First-principles data

LDA predicts that an ultrathin sheet of TiSnS2Se2 in Cm, #8 (1 layer) (remark: doubtful: it includes the strain energy of another functional's geometry) has an enthalpy of formation of -0.74 eV atom⁻¹.
rSCAN predicts that Cs2AgBiI4Br2 in I4/mmm, #139 (remark: doubtful: it includes the strain energy of another functional's geometry) has an enthalpy of formation of -1.21 eV atom⁻¹.
LDA predicts that Sb4Se3Te2S in Pm, #6 has an enthalpy of formation of -0.18 eV atom⁻¹.
r²SCAN gives AlB3SbAs3 in R3m (remark: doubtful: it includes the strain energy of another functional's geometry) an enthalpy of formation of 0.12 eV atom⁻¹.
MACE-MPA-0 (machine-learned potential) predicts that Na2K2HCl3 in I4/mmm has an enthalpy of formation of -1.48 eV atom⁻¹.
PBEsol gives AlGa2As3 in P3m1, #156 an enthalpy of formation of -0.35 eV atom⁻¹.
PET-OMat-S (machine-learned potential) predicts that a sheet of Sn2Pt2S4Te3Se has an enthalpy of formation of -0.27 eV atom⁻¹.
PBE gives MoAlGe in P3212 an enthalpy of formation of -0.23 eV atom⁻¹.
PBE gives MnS2 (manganese disulfide) in Pa-3, #205 an enthalpy of formation of -0.47 eV atom⁻¹. In the lab, MnS2 (hauerite, Pa-3) shows a formation enthalpy of -223.8 kJ/mol (298 K).
PBEsol predicts that B33 HfNi in Cmcm, #63 has an enthalpy of formation of -0.53 eV atom⁻¹. Experimentally, it has a formation enthalpy of -96.6 kJ/mol, or -0.5006 eV/atom (298 K, direct synthesis calorimetry).
optB86b-vdW predicts that KI in Pm-3m (remark: doubtful: it includes the strain energy of another functional's geometry) has an enthalpy of formation of -1.75 eV atom⁻¹. As measured, KI (Fm-3m) has a formation enthalpy of -327.65 kJ/mol (298 K).
optB86b-vdW gives Ba2Sr2HfZr3O12 in P4mm, #99 (remark: doubtful: it includes the strain energy of another functional's geometry) an enthalpy of formation of -3.56 eV atom⁻¹.
MACE-MPA-0 (machine-learned potential) gives TiNiCd in P-62m, #189 an enthalpy of formation of -0.09 eV atom⁻¹.
PBE+D3 predicts that an ultrathin sheet of Sb2Se3 (antimony selenide) in Pnma, #62 (1 layer) (remark: doubtful: it includes the strain energy of another functional's geometry) has an enthalpy of formation of -0.14 eV atom⁻¹.
PBEsol gives Ag2ZnSiO4 in Pc, #7 an enthalpy of formation of -1.45 eV atom⁻¹.
rSCAN gives Pb3ZrHfTiO9 in Pm, #6 (remark: doubtful: it includes the strain energy of another functional's geometry) an enthalpy of formation of -2.74 eV atom⁻¹.
PET-OMat-S (machine-learned potential) predicts that Al4As3Sb in Cm has an enthalpy of formation of -0.38 eV atom⁻¹.
rVV10 gives PdTa2S5Se in Cm (remark: doubtful: it includes the strain energy of another functional's geometry) an enthalpy of formation of -0.87 eV atom⁻¹.
PBE gives TaAs2 (tantalum diarsenide) in C2/m, #12 (remark: doubtful: it includes the strain energy of another functional's geometry) an enthalpy of formation of -0.46 eV atom⁻¹.
LDA gives an ultrathin sheet of NbW2S6 in Cm, #8 (1 layer) (remark: doubtful: it includes the strain energy of another functional's geometry) an enthalpy of formation of -1.11 eV atom⁻¹.
LDA predicts that zinc-blende Si0.5Ge0.5 (remark: doubtful: it includes the strain energy of another functional's geometry) has an enthalpy of formation of 0.03 eV atom⁻¹.
PET-OMat-S (machine-learned potential) predicts that Hf2TiNb2C2N3 in Imm2 has an enthalpy of formation of -1.21 eV atom⁻¹.
r²SCAN gives Al5In3P4As2Sb2 in Cm, #8 (remark: doubtful: it includes the strain energy of another functional's geometry) an enthalpy of formation of -0.43 eV atom⁻¹.
r²SCAN predicts that Rh2Co2NiPtAl6 in Imm2, #44 (remark: doubtful: it includes the strain energy of another functional's geometry) has an enthalpy of formation of -0.85 eV atom⁻¹.
PBEsol predicts that FeNi2 in P2/m, #10 has an enthalpy of formation of -0.04 eV atom⁻¹.
PBEsol predicts that GaAlAs2 in Cm has an enthalpy of formation of -0.37 eV atom⁻¹.
SCAN gives WVO4 in P2_1, #4 (remark: doubtful: it includes the strain energy of another functional's geometry) an enthalpy of formation of -2.36 eV atom⁻¹.
optB86b-vdW predicts that IrRu3Rh6Ni2Al12 in Fmm2 (remark: doubtful: it includes the strain energy of another functional's geometry) has an enthalpy of formation of -0.91 eV atom⁻¹.
r²SCAN predicts that GaAlAsSb in Pm, #6 (remark: doubtful: it includes the strain energy of another functional's geometry) has an enthalpy of formation of -0.36 eV atom⁻¹.
PBE+D3(BJ) predicts that Ga5AlSbP5 in Cm, #8 (remark: doubtful: it includes the strain energy of another functional's geometry) has an enthalpy of formation of -0.34 eV atom⁻¹.
PBEsol gives Li2AgIn in F-43m, #216 an enthalpy of formation of -0.32 eV atom⁻¹.
PET-OMat-S (machine-learned potential) predicts that ordered Al0.5In0.5 in P4/mmm, #123 (remark: doubtful: it relaxed to a cell whose proportions differ from the given one's by over 8%) has an enthalpy of formation of 0.19 eV atom⁻¹.